DFT results

## lithium magnesium germanate in Pmn2$_1$
r²SCAN results
remark: without LO-TO splitting
highest optical phonon frequency at Γ: 764 cm⁻¹

## barium orthoarsenate in R-3m
r²SCAN results
remark: without LO-TO splitting
highest optical phonon frequency at Γ: 836 cm⁻¹

## AuCsS in Cmcm
r²SCAN results
remark: without LO-TO splitting
highest optical phonon frequency at Γ: 327 cm⁻¹

## Be$_2$NaKF$_6$ in C2/c
r²SCAN+rVV10 results
remark: without LO-TO splitting
highest optical phonon frequency at Γ: 979 cm⁻¹

## niobium pentachloride in I4/m
r²SCAN+rVV10 results
remark: without LO-TO splitting
highest optical phonon frequency at Γ: 379 cm⁻¹

## BiBO in P2/c
r²SCAN results
remark: without LO-TO splitting
highest optical phonon frequency at Γ: 1496 cm⁻¹
experiment: BiB3O6 (C2): highest zone-centre phonon 1484 cm⁻¹ (single crystal, 300 K, polarized infrared reflectivity)

## Ga2I3 in R-3
r²SCAN+rVV10 results
remark: without LO-TO splitting
highest optical phonon frequency at Γ: 287 cm⁻¹

## ScBaLiF$_6$ in F-43m
r²SCAN results
remark: without LO-TO splitting
highest optical phonon frequency at Γ: 534 cm⁻¹

## VNbCaO$_6$ in Cm
r²SCAN+rVV10 results
remark: without LO-TO splitting
highest optical phonon frequency at Γ: 908 cm⁻¹

## cadmium metaarsenate in P-31m
r²SCAN results
remark: without LO-TO splitting
highest optical phonon frequency at Γ: 753 cm⁻¹

## calcium metaborate-I
HSE06 results
remark: without LO-TO splitting
highest optical phonon frequency at Γ: 1623 cm⁻¹

## NiSrO$_2$ in Cmcm
r²SCAN results
remark: without LO-TO splitting
highest optical phonon frequency at Γ: 615 cm⁻¹

## ZrRa$_2$Se$_4$ in Pbam
r²SCAN+rVV10 results
remark: without LO-TO splitting
highest optical phonon frequency at Γ: 250 cm⁻¹

## Li$_4$NBr in R-3m
r²SCAN results
remark: without LO-TO splitting
highest optical phonon frequency at Γ: 624 cm⁻¹

## barium azide in P2$_1$/m
HSE06 results
remark: without LO-TO splitting
highest optical phonon frequency at Γ: 2254 cm⁻¹

## BiAg$_2$Tl$_3$Te$_4$ in C2/m
r²SCAN+rVV10 results
remark: without LO-TO splitting
highest optical phonon frequency at Γ: 119 cm⁻¹